Simulation summary

Task: estimate the Boltzmann equation in PET-MAD, on a structure that the potential relaxed and DFT didn't result for InAgSe2 [I-42d] (temperature: 300).
Answer: average phonon thermal conductivity at 300 K from Boltzmann transport with an ML potential 0.67 W/(m K), largest principal value of the lattice thermal conductivity tensor at 300 K (machine learning interatomic potential, phonon BTE) 0.68 W/(m K), lattice thermal conductivity along the least conductive direction at 300 K (BTE, machine-learned potential) 0.66 W/(m K), κL anisotropy (max/min) at 300 K from the phonon BTE with an ML potential 1.04, isotropic average of κl at 300 K in the absence of isotopic disorder (MLFF-based Boltzmann transport calculation) 0.67 W/(m K) and MLIP-BTE average phonon linewidth normalized by frequency at 300 K 7.16 %
Experimentally, InAgSe2 (I-42d) has a thermal conductivity of 0.99 W/(m K) (polycrystal, 300 K).

Task: estimate the Boltzmann equation in PET-OMat, on a structure that the potential relaxed and DFT didn't result for Bi4Ni2O9 [P21/c] (temperature: 300).
Answer: average phonon thermal conductivity at 300 K from Boltzmann transport with an ML potential 0.91 W/(m K), isotropic average of κl at 300 K in the absence of isotopic disorder (MLFF-based Boltzmann transport calculation) 0.91 W/(m K), MLIP-BTE average phonon linewidth normalized by frequency at 300 K 6.81 %, coherence fraction κC/κL at 300 K (MLIP, BTE) 57.89 %, relative contribution of four-phonon processes to the scattering of heat-carrying modes at 300 K, from the Boltzmann transport equation with a machine-learned potential 15.1 % and phonon mean free path at 50% cumulative lattice thermal conductivity at 300 K (BTE, machine-learning potential) 8.5 nm

Q: What does Boltzmann equation in PET-MAD, on a structure that the potential relaxed and DFT didn't give for BiCs3Te3 [P2_13] (temperature: 300)?
A: The average phonon thermal conductivity at 300 K from Boltzmann transport with an ML potential is 0.15 W/(m K), the largest principal value of the lattice thermal conductivity tensor at 300 K (machine learning interatomic potential, phonon BTE) is 0.15 W/(m K), the lattice thermal conductivity along the least conductive direction at 300 K (BTE, machine-learned potential) is 0.15 W/(m K), the κL anisotropy (max/min) at 300 K from the phonon BTE with an ML potential is 1.00, the isotropic average of κl at 300 K in the absence of isotopic disorder (MLFF-based Boltzmann transport calculation) is 0.15 W/(m K) and the MLIP-BTE average phonon linewidth normalized by frequency at 300 K is 6.26 %.

Task: estimate the Boltzmann equation in PET-MAD, on a structure that the potential relaxed and DFT didn't result for GaLiGe2N4 [I-4] (temperature: 300).
Answer: average phonon thermal conductivity at 300 K from Boltzmann transport with an ML potential 69.50 W/(m K), largest principal value of the lattice thermal conductivity tensor at 300 K (machine learning interatomic potential, phonon BTE) 75.88 W/(m K), lattice thermal conductivity along the least conductive direction at 300 K (BTE, machine-learned potential) 66.31 W/(m K), κL anisotropy (max/min) at 300 K from the phonon BTE with an ML potential 1.14, isotropic average of κl at 300 K in the absence of isotopic disorder (MLFF-based Boltzmann transport calculation) 78.96 W/(m K) and MLIP-BTE average phonon linewidth normalized by frequency at 300 K 0.33 %

Q: What does Boltzmann equation in PET-MAD, on a structure that the potential relaxed and DFT didn't give for V2O5 [P4/n] (temperature: 300)?
A: The average phonon thermal conductivity at 300 K from Boltzmann transport with an ML potential is 3.77 W/(m K), the largest principal value of the lattice thermal conductivity tensor at 300 K (machine learning interatomic potential, phonon BTE) is 4.95 W/(m K), the lattice thermal conductivity along the least conductive direction at 300 K (BTE, machine-learned potential) is 1.42 W/(m K), the κL anisotropy (max/min) at 300 K from the phonon BTE with an ML potential is 3.48, the isotropic average of κl at 300 K in the absence of isotopic disorder (MLFF-based Boltzmann transport calculation) is 3.78 W/(m K) and the MLIP-BTE average phonon linewidth normalized by frequency at 300 K is 4.01 %.
In the lab, V2O5 (Pmmn) shows a thermal conductivity of 4.4 W/(m K) (298 K).

Q: What does Boltzmann equation in PET-MAD, on a structure that the potential relaxed and DFT didn't give for ZrBa2K2Sb2Te2 [P2_1/c] (temperature: 300)?
A: The average phonon thermal conductivity at 300 K from Boltzmann transport with an ML potential is 0.33 W/(m K), the largest principal value of the lattice thermal conductivity tensor at 300 K (machine learning interatomic potential, phonon BTE) is 0.45 W/(m K), the lattice thermal conductivity along the least conductive direction at 300 K (BTE, machine-learned potential) is 0.26 W/(m K), the κL anisotropy (max/min) at 300 K from the phonon BTE with an ML potential is 1.72, the isotropic average of κl at 300 K in the absence of isotopic disorder (MLFF-based Boltzmann transport calculation) is 0.34 W/(m K) and the MLIP-BTE average phonon linewidth normalized by frequency at 300 K is 4.02 %.

Q: What does Boltzmann equation in PET-MAD, on a structure that the potential relaxed and DFT didn't give for K2CuAl3Te6 [C2/c] (temperature: 300)?
A: The average phonon thermal conductivity at 300 K from Boltzmann transport with an ML potential is 0.39 W/(m K), the largest principal value of the lattice thermal conductivity tensor at 300 K (machine learning interatomic potential, phonon BTE) is 0.49 W/(m K), the lattice thermal conductivity along the least conductive direction at 300 K (BTE, machine-learned potential) is 0.25 W/(m K), the κL anisotropy (max/min) at 300 K from the phonon BTE with an ML potential is 1.97, the isotropic average of κl at 300 K in the absence of isotopic disorder (MLFF-based Boltzmann transport calculation) is 0.39 W/(m K) and the MLIP-BTE average phonon linewidth normalized by frequency at 300 K is 4.94 %.

Task: estimate the Boltzmann equation in PET-MAD, on a structure that the potential relaxed and DFT didn't result for SnCs2Te4 [Pnma] (temperature: 300).
Answer: average phonon thermal conductivity at 300 K from Boltzmann transport with an ML potential 0.29 W/(m K), largest principal value of the lattice thermal conductivity tensor at 300 K (machine learning interatomic potential, phonon BTE) 0.40 W/(m K), lattice thermal conductivity along the least conductive direction at 300 K (BTE, machine-learned potential) 0.23 W/(m K), κL anisotropy (max/min) at 300 K from the phonon BTE with an ML potential 1.78, isotropic average of κl at 300 K in the absence of isotopic disorder (MLFF-based Boltzmann transport calculation) 0.30 W/(m K) and MLIP-BTE average phonon linewidth normalized by frequency at 300 K 4.40 %

Task: estimate the Boltzmann equation in PET-MAD, on a structure that the potential relaxed and DFT didn't result for TiCu3NaSe4 [P-43m] (temperature: 300).
Answer: average phonon thermal conductivity at 300 K from Boltzmann transport with an ML potential 1.77 W/(m K), largest principal value of the lattice thermal conductivity tensor at 300 K (machine learning interatomic potential, phonon BTE) 1.77 W/(m K), lattice thermal conductivity along the least conductive direction at 300 K (BTE, machine-learned potential) 1.77 W/(m K), κL anisotropy (max/min) at 300 K from the phonon BTE with an ML potential 1.00, isotropic average of κl at 300 K in the absence of isotopic disorder (MLFF-based Boltzmann transport calculation) 1.79 W/(m K) and MLIP-BTE average phonon linewidth normalized by frequency at 300 K 3.44 %

Task: estimate the Boltzmann equation in PET-MAD, on a structure that the potential relaxed and DFT didn't result for AlOF [Pnma] (temperature: 300).
Answer: average phonon thermal conductivity at 300 K from Boltzmann transport with an ML potential 6.24 W/(m K), largest principal value of the lattice thermal conductivity tensor at 300 K (machine learning interatomic potential, phonon BTE) 6.89 W/(m K), lattice thermal conductivity along the least conductive direction at 300 K (BTE, machine-learned potential) 5.00 W/(m K), κL anisotropy (max/min) at 300 K from the phonon BTE with an ML potential 1.38, isotropic average of κl at 300 K in the absence of isotopic disorder (MLFF-based Boltzmann transport calculation) 6.25 W/(m K) and MLIP-BTE average phonon linewidth normalized by frequency at 300 K 1.46 %

Task: estimate the Boltzmann equation in PET-MAD, on a structure that the potential relaxed and DFT didn't result for AlLa3Te6 [Cmc2_1] (temperature: 300).
Answer: average phonon thermal conductivity at 300 K from Boltzmann transport with an ML potential 1.47 W/(m K), largest principal value of the lattice thermal conductivity tensor at 300 K (machine learning interatomic potential, phonon BTE) 1.65 W/(m K), lattice thermal conductivity along the least conductive direction at 300 K (BTE, machine-learned potential) 1.27 W/(m K), κL anisotropy (max/min) at 300 K from the phonon BTE with an ML potential 1.30, isotropic average of κl at 300 K in the absence of isotopic disorder (MLFF-based Boltzmann transport calculation) 1.48 W/(m K) and MLIP-BTE average phonon linewidth normalized by frequency at 300 K 1.19 %

Q: What does Boltzmann equation in PET-OMat, on a structure that the potential relaxed and DFT didn't give for Ni3BiK2O8 [P2_1/c] (temperature: 300)?
A: The average phonon thermal conductivity at 300 K from Boltzmann transport with an ML potential is 1.23 W/(m K), the largest principal value of the lattice thermal conductivity tensor at 300 K (machine learning interatomic potential, phonon BTE) is 1.68 W/(m K), the lattice thermal conductivity along the least conductive direction at 300 K (BTE, machine-learned potential) is 0.40 W/(m K), the κL anisotropy (max/min) at 300 K from the phonon BTE with an ML potential is 4.22, the isotropic average of κl at 300 K in the absence of isotopic disorder (MLFF-based Boltzmann transport calculation) is 1.24 W/(m K) and the MLIP-BTE average phonon linewidth normalized by frequency at 300 K is 3.70 %.

Q: What does Boltzmann equation in PET-OMAD, on a structure that the potential relaxed and DFT didn't give for ZrIrSb [F-43m] (temperature: 300)?
A: The average phonon thermal conductivity at 300 K from Boltzmann transport with an ML potential is 14.73 W/(m K), the largest principal value of the lattice thermal conductivity tensor at 300 K (machine learning interatomic potential, phonon BTE) is 14.73 W/(m K), the lattice thermal conductivity along the least conductive direction at 300 K (BTE, machine-learned potential) is 14.73 W/(m K), the κL anisotropy (max/min) at 300 K from the phonon BTE with an ML potential is 1.00, the isotropic average of κl at 300 K in the absence of isotopic disorder (MLFF-based Boltzmann transport calculation) is 15.01 W/(m K) and the MLIP-BTE average phonon linewidth normalized by frequency at 300 K is 0.45 %.
In the lab, ZrIrSb (F-43m) shows a thermal conductivity of 9.3 W/(m K) (polycrystal, 97% dense, 300 K, laser flash).

Task: estimate the Boltzmann equation in PET-MAD, on a structure that the potential relaxed and DFT didn't result for Ba7Cs2O16 [P-1] (temperature: 300).
Answer: average phonon thermal conductivity at 300 K from Boltzmann transport with an ML potential 1.53 W/(m K), largest principal value of the lattice thermal conductivity tensor at 300 K (machine learning interatomic potential, phonon BTE) 1.71 W/(m K), lattice thermal conductivity along the least conductive direction at 300 K (BTE, machine-learned potential) 1.37 W/(m K), κL anisotropy (max/min) at 300 K from the phonon BTE with an ML potential 1.24, isotropic average of κl at 300 K in the absence of isotopic disorder (MLFF-based Boltzmann transport calculation) 1.53 W/(m K) and MLIP-BTE average phonon linewidth normalized by frequency at 300 K 6.45 %

Q: What does Boltzmann equation in PET-MAD, on a structure that the potential relaxed and DFT didn't give for CuTlO [C2/c] (temperature: 300)?
A: The average phonon thermal conductivity at 300 K from Boltzmann transport with an ML potential is 0.58 W/(m K), the largest principal value of the lattice thermal conductivity tensor at 300 K (machine learning interatomic potential, phonon BTE) is 0.89 W/(m K), the lattice thermal conductivity along the least conductive direction at 300 K (BTE, machine-learned potential) is 0.36 W/(m K), the κL anisotropy (max/min) at 300 K from the phonon BTE with an ML potential is 2.48, the isotropic average of κl at 300 K in the absence of isotopic disorder (MLFF-based Boltzmann transport calculation) is 0.58 W/(m K) and the MLIP-BTE average phonon linewidth normalized by frequency at 300 K is 5.63 %.

Task: estimate the Boltzmann equation in PET-MAD, on a structure that the potential relaxed and DFT didn't result for MoLu2O6 [P2/c] (temperature: 300).
Answer: average phonon thermal conductivity at 300 K from Boltzmann transport with an ML potential 3.43 W/(m K), isotropic average of κl at 300 K in the absence of isotopic disorder (MLFF-based Boltzmann transport calculation) 3.44 W/(m K), MLIP-BTE average phonon linewidth normalized by frequency at 300 K 2.30 %, coherence fraction κC/κL at 300 K (MLIP, BTE) 13.42 %, relative contribution of four-phonon processes to the scattering of heat-carrying modes at 300 K, from the Boltzmann transport equation with a machine-learned potential 4.3 % and phonon mean free path at 50% cumulative lattice thermal conductivity at 300 K (BTE, machine-learning potential) 35.5 nm